DFT results

Formula; Symmetry; System; Theory; Volume per atom [A^3/atom]; experiment
Ge2Sn3Si3; R3m; -; PBE; 27.1; -
TaSi; P63/mmc; 1.5 GPa; optB88-vdW; 20.7; -
Rb5AgSe3; P-62m; -; PBE; 42.6; -
MoReS2Te2; P-6m2; -; PBE+D3(BJ); 19.8; -
Mo2S3Se; P21/m; +1.2% biaxial strain in the (001) plane; PET-OMat-S+D3(BJ) (machine-learned potential); 18.4; -
Ti5C2N3; I4/mmm; -0.5% equibiaxial strain in (110); GFN1-xTB (tight binding); 9.4; -
TiMoS5; Pm; -; PET-OMAD-S (machine-learned potential); 21.8; -
beta-brass (CuZn); -; -3.6% equibiaxial strain in (110); SevenNet-l3i5 (machine-learned potential); 12.6; unstrained CuZn (Pm-3m): volume 12.77 Å³/atom (diffraction)
NaCsClI; P4/mmm; -; PBEsol; 42.7; -
SrVP2; I4/mmm; -; PBEsol; 18.9; -
YScTa2O8; P2; +1.6% equibiaxial strain in (001); SevenNet-l3i5 (machine-learned potential); 12.8; -
InGaTe3; R32; -; r2SCAN; 30.4; -
Co3Pd; P-3m1; ε_[0001] = +3%, uniaxial; PET-OMat-S (machine-learned potential); 12.3; -
NbIr3; Pm-3m; at 7.5 GPa; PBE; 14.8; NbIr3 (Pm-3m) at ambient pressure: volume 14.72 Å³/atom (diffraction)
CoCu2Al; R-3m; -; PET-OMat-S (machine-learned potential); 12.4; -
SrNiMn2O6; C2/m; -; PBE+U; 11.2; -
L12 Fe3Pd; Pm-3m; spin-restricted; PBE; 11.5; Fe3Pd (Pm-3m): volume 13.91 Å³/atom (diffraction)
PbSiC2; P3m1; -; LDA; 13.4; -
CsCu3HfSe4; P-43m; -; MACE-MPA-0 (machine-learned potential); 29.4; -
fluorite-type CoSi2; Fm-3m; -1.6% biaxial strain in the (110) plane; GFN1-xTB (tight binding); 13.5; unstrained CoSi2 (Fm-3m): volume 12.87 Å³/atom (diffraction)
MgZnO2; P3m1; ε_[0001] = -1.5%, uniaxial; rigid-ion Morse (force field); 11.8; -
In5Ga3Se8; C2; -; PBEsol; 25.4; -
PtNiSi2; Pmc21; -2% equibiaxial strain in (010); LDA; 12.9; -
WReO6; P4/mmm; +3% equibiaxial strain in (110); r2SCAN; 14.1; -